[rVV10] C₆H₄BrAsO₂ (space group P1), P = 2 GPa: mean electron effective mass = 1.27 m_e
[PET-OMat-S (machine-learned potential)] TiWCo₅Pt (space group Pmm2): bulk modulus = 214 GPa
[PBEsol] Zr₆AlCrO₂ (space group Amm2), P = 4 GPa: density of states within about 0.2 eV of the Fermi level = 0.714 states/eV per atom
[r²SCAN] SnO2 (space group Fd-3m), -2.4% uniaxial strain along [110]: energy relative to the unstrained cell = 4.597 meV/atom, uniaxial stress, positive in tension = -3.897 GPa
[HSE06] MoRh₆Ga (space group P4/mmm), -1.2% uniaxial deformation along [100]: volume = 13.6 Å³/atom
[r²SCAN] Nb₃Co₂PdSi₃ (space group P3m1): formation energy = -0.26 eV/atom
[PBEsol+DMFT] CrFe₃S₄ (space group P-43m): largest lasting moment of a d shell in the paramagnet = 1.028 μB, largest instantaneous moment of a d shell = 2.066 μB, mass enhancement of the quasiparticles = 2.171
[evGW0@PBEsol] BaCaGeS4 (space group P21/m), -3% uniaxial strain along [100], other dimensions held: computed smallest direct gap = 4.345 eV
[r²SCAN] Ti₃AsO₂ (space group P-3m1), using the Ti₃PO₂ cell parameters: computed band gap = 0.00 eV
[r²SCAN] ordered In₀.₂Ga₀.₈P (space group Cm), using the InGa₄As₅ cell parameters: hole mass (harmonic mean over directions) = 0.177 m_e
[SevenNet-0 (machine-learned potential)] Y₂Ni₄AlGe₃ (space group P-4m2), +3% uniaxial deformation along [100]: energy relative to the unstrained cell = 3.482 meV/atom, uniaxial stress, positive in tension = 2.392 GPa
[HSEsol+SOC] rock-salt GaN (space group Fm-3m): volume = 9.1 Å³/atom; vs observed: GaN (P63mc): volume 11.52 Å³/atom (diffraction)
[PBEsol0] HP1-SiS₂ (space group P2₁/c), -3.6% uniaxial deformation along [001]: computed band gap = 5.00 eV
[HSE06] Hf₃Mn₂Ag (space group P4/mmm): formation energy = 0.32 eV/atom
[HSE06+D3] As₂SO₂ (space group C2), +3% isotropic strain within the (001) plane: computed smallest direct gap = 3.932 eV, hole mass (harmonic mean over directions) = 1.134 m_e, energy relative to the unstrained cell = 7.523 meV/atom, mean in-plane stress, positive in tension = 1.898 GPa
[PBEsol] NiHgF6 (space group R-3) (remark: doubtful): static dielectric constant = 9.6
[AM05] Ni₂CuAl₄ (space group R-3m): formation energy = -0.17 eV/atom
[r²SCAN] ordered Cd₂Sn₀.₅Si₀.₅O₄ (space group P2/m), P = 6 GPa: lattice constant a = 5.512 Å, lattice constant b = 3.040 Å, lattice constant c = 9.615 Å, density = 7.468 g/cm³, mean distance to the nearest neighbour = 2.018 Å, shortest distance from Sn to its first shell of neighbours = 2.042 Å
[PBEsol] Ti₄Cu₃ (space group I4/mmm): density of states within about 0.2 eV of the Fermi level = 0.620 states/eV per atom
[WC] TiSn₃S₇Se (space group R3m): mean electron effective mass = 0.65 m_e
[r²SCAN] CuV₃O₈ (space group C2/m), -1% isotropic strain within the (010) plane: longest distance from Cu to its first shell of neighbours = 1.879 Å, strain normal to the (010) plane = 0.807 %
[HSE06] Ti₃Pt₅ (space group P2/m): computed band gap = 0.00 eV
[MACE-MPA-0 (machine-learned potential)] CsBe₄P₃ (space group P4/mmm): formation energy = -0.35 eV/atom
[MACE-MPA-0+D3(BJ) (machine-learned potential)] LiO₂I (space group Cmcm): lowest optical phonon at the zone centre (negative if imaginary) = 57.77 cm⁻¹
[PBEsol] BaMnSb₂O₈ (space group C2/m), ↑↑↓: net magnetic moment = 0.08 μB/atom
[LDA] Y3TiN (space group Pm-3m): spin polarisation near the Fermi level = 12.28 %
[HSE06] V2NbCu3 (space group P4/mmm): formation energy = 0.22 eV/atom
[rev-vdW-DF2] TiSnPtSe₆ (space group P3m1), +2% uniaxial deformation along [1-100]: computed band gap = 0.00 eV
[r²SCAN] ordered RbZn₁.₅Cd₂.₅PAs₂ (space group Fmm2): formation energy = -0.32 eV/atom
[PET-OMat-S (machine-learned potential)] MgPbZnSe₃ (space group P3m1): volume = 23.2 Å³/atom
[r²SCAN] GeSi7 (space group R-3m), +2.4% biaxial strain in the (0001) plane: lattice constant a = 5.022 Å, lattice constant c = 24.60 Å, density = 2.497 g/cm³, mean distance to the nearest neighbour = 2.471 Å, shortest distance from Si to its first shell of neighbours = 2.458 Å, longest distance from Si to its first shell of neighbours = 2.564 Å
[r²SCAN] La₄SnTe₄ (space group C2/m): mean distance from the La site to its 6 nearest neighbours = 3.263 Å